When OsPb (P2<sub>1</sub>3) is calculated with DFT (r2SCAN) (remark: without LO-TO splitting), the ω<sub>max</sub>(Γ) is 177 cm^-1.
When ordered Sn<sub>0.5</sub>Ge<sub>0.5</sub>O<sub>2</sub> (Cmmm) (+1.2% [010] uniaxial strain) is calculated with PET-OMat-S (machine-learned potential) (remark: without LO-TO splitting), the ω<sub>max</sub>(Γ) is 724 cm^-1.
We ran MACE-MPA-0 (machine-learned potential) on PbAl<sub>2</sub>SnO<sub>6</sub> (R32) (remark: without LO-TO splitting) and found that its ω<sub>max</sub>(Γ) is 726 cm^-1.
When Al2PSb (R3m) (-1% biaxial strain in the (0001) plane) is calculated with DFT (PBE) (remark: without LO-TO splitting), the ω<sub>max</sub>(Γ) is 408 cm^-1.
We ran MACE-MPA-0 (machine-learned potential) on Fe<sub>3</sub>CoMnNi (P4mm) (remark: without LO-TO splitting) and found that its ω<sub>max</sub>(Γ) is 247 cm^-1.
When LaLuO3 (P3m1) (+0.75% biaxial strain in the (0001) plane) is calculated with DFT (PBEsol) (remark: without LO-TO splitting), the ω<sub>max</sub>(Γ) is 529 cm^-1.
When Cs2PdI6 (#225) is calculated with PET-MAD-S 1.6+D3(BJ) (machine-learned potential) (remark: without LO-TO splitting), the ω<sub>max</sub>(Γ) is 202 cm^-1.
When ordered Sn<sub>0.25</sub>Ge<sub>0.125</sub>Si<sub>0.625</sub> (P3m1) is calculated with PET-MAD-S 1.6 (machine-learned potential) (remark: without LO-TO splitting), the ω<sub>max</sub>(Γ) is 472 cm^-1.
We ran DFT (PBE) on ordered Sn<sub>0.75</sub>Si<sub>0.25</sub>C (P-43m) (under biaxial strain of +2.4% in the (001) plane) (remark: without LO-TO splitting) and found that its ω<sub>max</sub>(Γ) is 645 cm^-1.
When PbSrTi<sub>2</sub>O<sub>6</sub> (P4mm) is calculated with DFT (PBE) (remark: without LO-TO splitting), the ω<sub>max</sub>(Γ) is 773 cm^-1.
We ran DFT (r2SCAN) on ordered In<sub>0.5</sub>Al<sub>0.25</sub>Ga<sub>0.25</sub>P<sub>0.75</sub>As<sub>0.25</sub> (Cm) (remark: without LO-TO splitting) and found that its ω<sub>max</sub>(Γ) is 423 cm^-1.
We ran WC on a nanosheet of cadmium iodide (in-plane ε<sub>xx</sub> = ε<sub>yy</sub> = +0.75%) (remark: without LO-TO splitting) and found that its ω<sub>max</sub>(Γ) is 154 cm^-1.
When CaCdHg<sub>6</sub>S<sub>8</sub> (P-42m) is calculated with DFT-LDA (remark: without LO-TO splitting), the ω<sub>max</sub>(Γ) is 311 cm^-1.
When Zn4S3Se (P3m1) (+1% biaxial strain in the (11-20) plane) is calculated with DFT (PBEsol) (remark: without LO-TO splitting), the ω<sub>max</sub>(Γ) is 328 cm^-1.
We ran vdW-DF on ordered Cd<sub>0.5</sub>Hg<sub>0.5</sub>I<sub>2</sub> (P-4m2) (remark: without LO-TO splitting) and found that its ω<sub>max</sub>(Γ) is 158 cm^-1.
When δ2-molybdenum mononitride (-1.5% [1-100] uniaxial strain) is calculated with PET-OMAD-S (machine-learned potential) (remark: without LO-TO splitting), the ω<sub>max</sub>(Γ) is 641 cm^-1.
We ran MEAM (force field) on B2 TiPt (Pm-3m) (external pressure of 9 GPa) (remark: without LO-TO splitting) and found that its ω<sub>max</sub>(Γ) is 282 cm^-1.
We ran DFT (PBEsol) on TaVN (P4/nmm) (remark: without LO-TO splitting) and found that its ω<sub>max</sub>(Γ) is 567 cm^-1.
When lanthanum oxytelluride (I4/mmm) is calculated with DFT (PBE) (remark: without LO-TO splitting), the ω<sub>max</sub>(Γ) is 405 cm^-1.
We ran MACE-MPA-0 (machine-learned potential) on Mn6SiGeC2 (P4/mmm) (remark: without LO-TO splitting) and found that its ω<sub>max</sub>(Γ) is 626 cm^-1.
We ran DFT (r2SCAN) on NiV<sub>2</sub> (Fm-3m) (remark: without LO-TO splitting) and found that its ω<sub>max</sub>(Γ) is 236 cm^-1.
In the lab, NaI (Fm-3m) shows a highest zone-centre phonon of 115 cm⁻¹ (film, far-infrared transmission). When rock-salt sodium iodide (under biaxial strain of +2.4% in the (110) plane) is calculated with DFT (PBEsol) (remark: without LO-TO splitting), the ω<sub>max</sub>(Γ) is 118 cm^-1.
In the lab, C (diamond, Fd-3m) shows a highest zone-centre phonon of 1331 cm⁻¹ (Raman). When lonsdaleite (carbon) is calculated with SevenNet-l3i5 (machine-learned potential) (remark: without LO-TO splitting), the ω<sub>max</sub>(Γ) is 1413 cm^-1.
When Zn2SSe (P3m1) is calculated with PET-MAD-S 1.6 (machine-learned potential) (remark: without LO-TO splitting), the ω<sub>max</sub>(Γ) is 327 cm^-1.
We ran DFT (r2SCAN) on hcp rhodium metal (P6<sub>3</sub>/mmc) (external pressure of 1.5 GPa) (remark: without LO-TO splitting) and found that its ω<sub>max</sub>(Γ) is 249 cm^-1.
When Mg3Sb2 (P-3m1) (-1% biaxial strain in the (11-20) plane) is calculated with DFT (PBEsol) (remark: without LO-TO splitting), the ω<sub>max</sub>(Γ) is 248 cm^-1.
When hcp silver is calculated with DFT (PBEsol) (remark: without LO-TO splitting), the ω<sub>max</sub>(Γ) is 177 cm^-1.
When Ge<sub>5</sub>Si (Imm2) (under biaxial strain of +0.75% in the (001) plane) is calculated with Tersoff (force field) (remark: without LO-TO splitting), the ω<sub>max</sub>(Γ) is 424 cm^-1.
When delta-hafnium nitride (external pressure of 6 GPa) is calculated with DFT (PBEsol) (remark: without LO-TO splitting), the ω<sub>max</sub>(Γ) is 530 cm^-1.
As measured, unstrained TaP (I41md) has a highest zone-centre phonon of 411 cm⁻¹ (single crystal, Raman at room temperature). When tantalum phosphide (I4<sub>1</sub>md) (-4.5% [100] uniaxial strain) is calculated with PET-OMAD-S (machine-learned potential) (remark: without LO-TO splitting), the ω<sub>max</sub>(Γ) is 402 cm^-1.
When Nb<sub>3</sub>Mo<sub>3</sub>Co<sub>7</sub> (R3m) is calculated with DFT-LDA (remark: without LO-TO splitting), the ω<sub>max</sub>(Γ) is 357 cm^-1.
When HgSe (F-43m) is measured, the highest zone-centre phonon is 133 cm⁻¹ (90 K, Raman scattering). When cinnabar-type mercury selenide (P3<sub>2</sub>21) is calculated with PBE+D3(BJ) (remark: without LO-TO splitting), the ω<sub>max</sub>(Γ) is 209 cm^-1.